DFT results

brownmillerite In2Sr2O5 (Ima2, No. 46), -1.6% uniaxial strain along [100] / DFT (PBEsol) / volume: 15.3 Å^3/atom [expt.: unstrained In2Sr2O5 (Ima2): volume 15.46 Å³/atom (diffraction)]